First-principles data

With r²SCAN, we obtain for CaW2Al4 (I4/mmm) a V/N of 17.3 Å³/atom.
With HSE06+D3, we obtain for NaSrSb (Pnma) a V/N of 29.6 Å³/atom.
In the lab, RbHgF3 (Pm-3m) shows a volume of 17.86 Å³/atom (diffraction). Calculations on RbHgF3 (#194) with r²SCAN yield a V/N of 21.0 Å³/atom.
Calculations on Ba2ZnBr6 (Fm-3m) with r²SCAN yield a V/N of 30.0 Å³/atom.